DFT results

| crystal | symmetry | system | theory | remark | formation energy per atom [eV/atom] | observed |
|---|---|---|---|---|---|---|
| monoclinic BiSb2ScTe6 | No. 8 | - | DFT (LDA) | doubtful: it includes the strain energy of another functional's geometry | -0.36 | - |
| tetragonal AsIn4N2P | No. 111 | - | DFT (LDA) | - | -0.03 | - |
| Bi4Sb2STe8 | C2/m | - | r²SCAN+rVV10 | - | -0.24 | - |
| AgCoGaO3 | Pmn21 | - | DFT (PBE) | - | -0.85 | - |
| orthorhombic InNi2Sb | No. 31 | - | PET-OMat-S (machine-learned potential) | - | -0.14 | - |
| chalcopyrite AGSe | - | - | DFT (r2SCAN) | - | -0.54 | formation enthalpy = -0.6203 eV/atom (298 K, EMF) |
| NaN3 | C2/m | - | MACE-MPA-0 (machine-learned potential) | doubtful | -0.21 | NaN3 (R-3m): formation enthalpy = 5.1 kcal/mol, or 0.0553 eV/atom |
| KMg3ZnAsO3 | Amm2 | - | DFT (LDA) | doubtful: it includes the strain energy of another functional's geometry | -1.68 | - |
| rhombohedral GST124 | No. 160 | - | r²SCAN+rVV10 | doubtful: it includes the strain energy of another functional's geometry | -0.09 | GeSb2Te4 (layered tetradymite-like, R-3m): formation enthalpy = -79.14 kJ/mol, or -0.1172 eV/atom (298 K, silver-saturated, extrapolated from 455-505 K, EMF of galvanic cells) |
| cubic tin(IV) sulfide | No. 227 | - | DFT (PBEsol) | - | -0.44 | SnS2 (P-3m1): formation enthalpy = -154 kJ/mol, or -0.532 eV/atom (298 K) |
| monoclinic Al3As2GaP2 | No. 6 | - | PET-OMAD-S (machine-learned potential) | - | -0.46 | - |
| orthorhombic Ca2Cu | No. 62 | - | PET-OMat-S (machine-learned potential) | - | -0.12 | - |
| orthorhombic ordered HgSe0.25S0.75 | No. 25 | - | DFT (PBEsol) | - | -0.18 | - |
| trigonal CrPtSb2 | No. 164 | - | DFT (PBEsol) | - | -0.15 | - |
| rhombohedral cadmium metastannate | - | - | PBE+D3 | doubtful: it includes the strain energy of another functional's geometry | -1.40 | - |
| Nb2AsN | Pc | - | DFT (r2SCAN) | - | -0.68 | - |
| orthorhombic O5TiW | No. 25 | - | DFT (PBE) | - | -2.40 | - |
| MnP-type platinum monogermanide | No. 62 | - | DFT (LDA) | - | -0.51 | formation enthalpy = -90.79 kJ/mol (direct synthesis calorimetry) |
| LaY | R3m | - | DFT (PBE) | - | 0.00 | - |
| ZnSiN2 | P3m1 | - | MACE-MPA-0 (machine-learned potential) | - | -0.54 | - |
| CsCrP2Te7 | C2 | - | PW91 | doubtful: it includes the strain energy of another functional's geometry | -0.15 | - |
| SrIn2 | P63/mmc | - | RPBE+D3 | doubtful: it includes the strain energy of another functional's geometry | -0.52 | - |
| MoP | P-6m2 | - | DFT (PBEsol) | - | -0.77 | - |
| Ge4Si3C | P3m1 | - | DFT (r2SCAN) | - | 0.33 | - |
| bixbyite indium(III) oxide | No. 206 | - | DFT (PBEsol) | - | -1.65 | formation enthalpy = -925.79 kJ/mol (cubic, 298.15 K) |
| orthorhombic GaLaSb2 | No. 20 | - | DFT (PBEsol) | - | -0.72 | - |
| trigonal Ge7KNa | No. 156 | - | PET-OMAD-S (machine-learned potential) | - | 0.01 | - |
| triclinic O3S3Si2Sn | No. 1 | - | rSCAN | doubtful: it includes the strain energy of another functional's geometry | -1.47 | - |
| HfSc3Ga2Al2 | C2/m | - | MACE-MPA-0 (machine-learned potential) | - | -0.47 | - |
| cubic Mn2Se4Zn | No. 227 | - | DFT (PBEsol) | - | -0.44 | - |
| triclinic GeO7ScSiY | No. 1 | - | SevenNet-0 (machine-learned potential) | - | -2.92 | - |
| monoclinic S5SeTiZr | No. 6 | isolated sheet, number of layers: 1 | PET-OMAD-S+D3(BJ) (machine-learned potential) | - | -1.19 | - |